* NbO in Pm-3m, +3% isotropic strain within the (110) plane: HSEsol+SOC density of states within about 0.2 eV of the Fermi energy 0.254 states/eV per atom, energy difference ΔE with respect to the unstrained lattice 35.46 meV/atom, average in-plane stress (tensile positive) 14.90 GPa
* WTi2VC4 in R3m: r2SCAN+SOC density of states within about 0.2 eV of the Fermi energy 0.410 states/eV per atom
* Mn2AlB2 MAB phase, +1% isotropic strain within the (001) plane: r2SCAN density of states within about 0.2 eV of the Fermi energy 0.318 states/eV per atom, spin polarization P close to the Fermi level 57.51 %, highest spin magnetic moment among all atomic sites 0.550 μB, energy difference ΔE with respect to the unstrained lattice 3.123 meV/atom, average in-plane stress (tensile positive) 5.530 GPa [lab value: unstrained Mn2AlB2 (Cmmm): ordered moment = 0.71 μB (for Mn, 1.6 K, neutron powder diffraction)]
* AgPd in P3m1: HSEsol+SOC density of states within about 0.2 eV of the Fermi energy 0.458 states/eV per atom, Fermi velocity averaged over the Fermi surface 6.265 10⁵ m/s